DFT results

GaAl3P2Sb2 (space group P-4m2, #115)
functional: PET-OMat-S (machine-learned potential)
shear modulus (Hill average): 33.78 GPa
Young's modulus (Hill average): 85.56 GPa
elastic constant C11: 112.9 GPa
elastic constant C12: 27.08 GPa
elastic constant C13: 46.35 GPa
elastic constant C33: 84.53 GPa

BeHgGeS4 (space group I-4)
functional: HISS
calculated smallest direct gap: 3.248 eV
shear modulus (Hill average): 30.48 GPa
Young's modulus (Hill average): 77.10 GPa
elastic constant C11: 82.82 GPa
elastic constant C12: 37.48 GPa
elastic constant C13: 43.47 GPa

intermetallic CoPt5 (space group P4/mmm, #123)
functional: vdW-DF-C09
remark: doubtful: it includes the strain energy of another functional's geometry
formation energy: 0.0 eV/atom

B6As5N (space group P31m, #157)
functional: PET-OMAD-S (machine-learned potential)
mean lattice thermal conductivity at 300 K: 134.1 W/(m K)
lattice thermal conductivity across the c axis at 300 K: 138.5 W/(m K)
lattice thermal conductivity along the c axis at 300 K: 125.3 W/(m K)
mean lattice thermal conductivity at 300 K with a single isotope of each element: 136.1 W/(m K)

KAuS2 (space group P4/mbm)
functional: TASK
calculated smallest direct gap: 1.871 eV

intermetallic Ni5Sn (space group Cmmm, #65)
functional: PBEsol+DMFT
largest lasting moment of a d shell in the paramagnet: 0.198 μB
largest instantaneous moment of a d shell: 1.014 μB
mass enhancement of the quasiparticles: 1.841

KAgO2 (space group C2/m)
functional: PBEsol
volume: 16 Å³/atom

Hf4ZnGa (space group I422)
functional: AM05
formation energy: -0.3 eV/atom

ordered Ga0.25Al0.75N (space group P-4m2, #115), -1% biaxial strain in the (100) plane
functional: GW (G₀W₀@r2SCAN)
calculated smallest direct gap: 4.807 eV
measured: Ga0.25Al0.75N (alloy, P63mc): band gap 5.2 eV (film, doped, 295 K, photoluminescence)

Ag2Zn2AlGaS6 (space group P1, #1)
functional: r2SCAN+D4
hole mass (harmonic mean over directions): 1.178 m_e

SrMgO2 (space group P4/nmm)
functional: rigid-ion Morse (force field)
remark: without LO-TO splitting
highest zone-center phonon frequency: 675 cm-1

W2O2I7Br (space group P1, #1)
functional: LDA
volume: 28 Å³/atom

strontium nickel silicide SrNi3Si2 (space group P6/mmm, #191)
functional: PBEsol
bulk modulus: 129 GPa

intermetallic CaAgZn2Al (space group Imm2, #44)
functional: LDA
formation energy: -0.3 eV/atom

Rb2TiCl4Br2 (space group I4/mmm)
functional: PBEsol
remark: without LO-TO splitting
highest zone-center phonon frequency: 332 cm-1

2H-tin disulfide
functional: HSE06+D3(BJ)
calculated band gap: 2.2 eV
measured: band gap 2.1 eV (n-type)